[revTPSS] cubic barium ruthenate, +2.25% shear strain between [110] and [001] (remark: doubtful): strain-induced change in total energy = 1.849 meV/atom, shear component of the stress tensor = 2.009 GPa
[PET-OMat-S (machine-learned potential)] ordered Al0.75In0.25N in Cm, -0.75% uniaxial strain along [010]: volume per atom = 11.8 Å³ per atom
[PBEsol] ordered Si0.5Ge0.5 in Cm: theoretical minimum direct band gap = 0.632 eV
[PBE] HfMo2N3 in P-6m2, +1.5% biaxial strain in the (10-10) plane: c-axis lattice parameter = 17.43 angstrom, mass density = 10.45 g/cm3, average nearest-neighbor distance = 2.223 angstrom, distance from molybdenum to the closest atom in its first coordination shell = 2.204 angstrom, d_max from Mo to its first coordination shell = 2.228 angstrom, εzz (z normal to the (10-10) plane) = -0.962 %
[r2SCANh] hexagonal diamond silicon in P63/mmc: theoretical energy band gap = 1.03 eV; vs lab value: optical gap = 1.2 eV (4H, single crystal)
[PBE+D3(BJ)] silicon carbide in P-6m2: volume per atom = 8.8 Å³ per atom; vs lab value: SiC (R3m): volume = 10.36 Å³/atom (diffraction)
[PET-OMAD-S (machine-learned potential)] Ge11Si3 in Cm: arithmetic mean of the Voigt and Reuss shear moduli = 42.17 GPa, E_VRH = 105.2 GPa, Poisson's ratio νH in the Hill approximation = 0.247, empirical Vickers hardness estimate = 6.367 GPa, isotropic aggregate VP = 5.144 km s⁻¹, shear sound speed (polycrystalline) = 2.981 km s⁻¹
[PBE] Mg3ZnTe4 in P-43m, +2% biaxial strain in the (111) plane: unit cell dimension a = 6.484 angstrom, mass density = 3.955 g/cm3, average nearest-neighbor distance = 2.757 angstrom, distance from magnesium to the closest atom in its first coordination shell = 2.815 angstrom, d_max from Mg to its first coordination shell = 2.844 angstrom, εzz (z normal to the (111) plane) = -1.472 %
[PBE] O6PbSrTi2 in Pmm2 (remark: without LO-TO splitting): highest Γ-point phonon frequency = 749 cm-1
[PBE] ordered In0.5Ga0.5P0.25Sb0.25As0.5 in C2, at 2 GPa: volume per atom = 26.3 Å³ per atom
[LDA] lithium zinc antimonide in P4/nmm, +1.5% biaxial strain in the (100) plane (remark: doubtful): near-Fermi-level density of states (DOS, window half-width ≈ 0.2 eV) = 0.085 states/eV per atom
[PET-MAD-S 1.6 (machine-learned potential)] AlMoN2 in P-3m1, at 3 GPa: volume per atom = 9.1 Å³ per atom
[PBE] AlLaO6ScY in R3: volume per atom = 14.3 Å³ per atom
[PBEsol] ordered In0.25Ga0.25Al0.5Sb in Pmm2, at 3 GPa (remark: without LO-TO splitting): highest Γ-point phonon frequency = 333 cm-1
[rigid-ion Morse (force field)] Ba2ZrTiO6 in P4/mmm, -1.5% biaxial strain in the (001) plane: volume per atom = 13.6 Å³ per atom
[PET-OMat-S+D3(BJ) (machine-learned potential)] As3Ga2In4P3 in Cm, -3% biaxial strain in the (001) plane: strain-induced change in total energy = 18.02 meV/atom, ⟨σ∥⟩ (tension positive) = -3.890 GPa
[GFN1-xTB (tight binding)] CoNi2Si6 in Cmcm (remark: doubtful: it relaxed to a cell whose proportions differ from the given one's by over 8%): relative energy vs. I4/mmm ordering = -15.29 meV/atom
[PBEsol] CrNbCSi in R3m, +2% biaxial strain in the (0001) plane: volume per atom = 12.5 Å³ per atom
[optB88-vdW] InGaNSb in R3m: enthalpy of formation = 0.08 eV per atom
[PBE] TaMnRhAl in F-43m, on the lattice of TaMnCoAl: arithmetic mean of the Voigt and Reuss shear moduli = 142.6 GPa, E_VRH = 369.4 GPa, c11 = 486.3 GPa, c12 = 208.3 GPa, c44 = 145.0 GPa, Poisson's ratio νH in the Hill approximation = 0.295
[PBE] ScGaAl2N4 in Cm, +0.8% biaxial strain in the (010) plane (remark: without LO-TO splitting): highest Γ-point phonon frequency = 688 cm-1
[PW91] Ta2Cl in C2/m: near-Fermi-level density of states (DOS, window half-width ≈ 0.2 eV) = 0.663 states/eV per atom, ⟨vF⟩ = 4.125 10⁵ m/s
[PBEsol] O8Si3Zr in C2, at 9 GPa: volume per atom = 9.5 Å³ per atom
[r2SCAN+rVV10] Co5PdNi4 in P3m1: near-Fermi-level density of states (DOS, window half-width ≈ 0.2 eV) = 0.891 states/eV per atom, near-EF spin polarization = -68.90 %, maximum local spin moment = 1.976 μB